DFT results

r2SCAN predicts that Cr4 Mg1 S8 [#216] has a net spin moment of 0.77 μB per atom.
r2SCAN gives a (010)-oriented surface of Ag1 Ga6 Zn6 [#71] a surface energy σ of 0.37 J/m².
r2SCAN gives Ni1 Zn1 Zr4 [#97] an electron-phonon resistivity at 300 K of 124.3 uOhm cm.
Boltzmann equation in the hybrid HSE06 predicts that Ag1 In3 Sb2 Te2 [#115] (temperature: 300) has a HSE06-BTE average phonon linewidth normalized by frequency at room temperature of 2.45 % and an off-diagonal share of the lattice thermal conductivity at room temperature in an HSE06 BTE calculation of 2.05 %.
r2SCAN predicts that V3SiC [Cmcm] has a mass density of 5.59 g/cm^3, a ΔE vs. competing phases of 26 meV per atom, an atomisation energy per atom of 5.89 eV per atom and a Fermi-level density of states of 0.58 per eV per atom.
PBEsol, on the structure from r2SCANh predicts that Al2 As4 Sr3 [#15] has an ε∞ (PBEsol) of 9.50.
r2SCAN predicts that Ru1 Zr4 [#87] has a current spin polarization (I_maj − I_min)/(I_maj + I_min) of 0.00 %, a ħω_p (minimum over directions) of 3.67 eV, a max. eigenvalue of the ωp tensor of 5.04 eV, a ρ × λ of 10.7 10⁻¹⁶ Ω m², a minimum ρλ over the transport axes of 7.3 10⁻¹⁶ Ω m² and a resistivity scaling figure of merit ρ0 × λ (worst axis) of 13.9 10⁻¹⁶ Ω m².
DD-r2SCANH predicts that CsSmO2 [P63/mmc] (remark: 4f levels left out) has an offset of the lowest direct gap above the band gap computed with DD-r²SCANH of 0.14 eV.
HSE06 predicts that O4 Pd1 Se1 [#15] has a net spin moment of 0.00 μB per atom.
r2SCAN gives Cu6 Mn1 Nb1 Se8 [#216] a Λ50 at room temperature (phonon BTE, r2SCAN) of 109.7 nm and a four-phonon scattering fraction for heat-carrying modes at room temperature from the Boltzmann transport equation with r2SCAN of 13.6 %.
r2SCAN gives Ti2WPd [Fm-3m] a volume of 15.5 Å^3/atom.
r2SCAN's bands fitted to HSE06's (with spin-orbit coupling) predicts that Al1 Ga3 N4 [#6] has a HSE06+SOC band gap of the bands used of 3.72 eV.
Eliashberg theory (on r2SCAN's linear response, with PBEsol's spin-orbit correction) predicts that CaW2Al4 [I4/mmm] has a γ (r2SCAN, with SOC correction if any) of 10.53 mJ/(mol K²), an anisotropic Eliashberg Tc (r2SCAN, with any spin-orbit correction) of 0.0 K, an EPC constant λ of 0.29, an isotropic Eliashberg Tc of 0.0 K, a r2SCAN λ⟨ω²⟩ with spin-orbit correction where applied of 218 meV² and a logarithmic moment ω_log of the Eliashberg spectral function at the r2SCAN level, after any spin-orbit correction of 22.6 meV.
r2SCAN predicts that Ca1 Ga1 Ge1 [#194] has a net spin moment of 0.00 μB per atom.
r2SCAN predicts that Ag1 Hg2 In1 S4 [#121] has a bulk modulus B of 59 GPa.
r2SCAN with independent particles and HSE06's gap, where absorption reaches 1 per μm predicts that Ba2 O5 W1 [#62] (remark: by direct transitions alone, 0.08 eV above the indirect gap) has a threshold energy hν for an absorption coefficient of 1 per micron of 4.44 eV.
HSE06 with spin-orbit coupling gives B2 CaO an E_inv (HSE06, negative for inverted bands) of 4.81 eV, a HSE06+SOC band gap of 4.48 eV and a HSE06 topological band gap of 0.00 eV.
r2SCAN gives Ga2 Ta1 [#141] a net spin moment of 0.00 μB per atom.
r2SCAN's bands fitted to HSE06's (with spin-orbit coupling) predicts that Al1 C1 O1 Sc1 [#166] (temperature: 300, bands: hse06, carriers: electrons, doping: 19) has a HSE06+SOC band gap of the bands used of 1.18 eV.
Experimentally, LuVO4 (I41/amd) has a highest zone-centre phonon of 899 cm⁻¹ (Raman). HSE06 gives zircon-type LuVO4 (remark: without LO-TO splitting) a highest Γ-point phonon frequency of 945 cm-1.
HSE06 predicts that AsPO5 [P212121] has a theoretical bandgap energy of 4.67 eV.
r2SCAN gives C4 Ti3 V1 [#65] an elastic shear modulus of 207 GPa and a Young's modulus (Y) of 498 GPa.
DD-r2SCANH with spin-orbit coupling predicts that wurtzite-derived CdGeN2 has an offset of the lowest direct gap above the band gap computed with DD-r²SCANH of 0.00 eV.
Boltzmann equation in r2SCAN+U, with Te's mass set to 53 predicts that NiTiTeO6 [P42nm] (temperature: 300, mass of: Te, mass: 53.0) (remark: without scattering by spins) has an orientation-averaged phonon thermal conductivity at room temperature from the Boltzmann transport equation using r²SCAN+U and a modified mass for one element of 17.68 W/mK, a lattice thermal conductivity along the most conductive direction at room temperature from the Boltzmann transport equation (r2SCAN+U, atomic mass of one element changed) of 18.61 W/mK, a κ_lat along the lowest-conductivity axis (T = 300 K, BTE, r²SCAN+U, mass of one atomic species changed) of 17.22 W/mK, a ratio of highest to lowest directional lattice thermal conductivity at room temperature from the Boltzmann transport equation with r2SCAN+U and a modified atomic mass for one element of 1.08, a r2SCAN+U BTE mean phonon thermal conductivity κph at room temperature with no isotope disorder and the mass of one element substituted of 18.05 W/mK and a κL along a at room temperature (r2SCAN+U BTE, one element's mass changed) of 17.22 W/mK.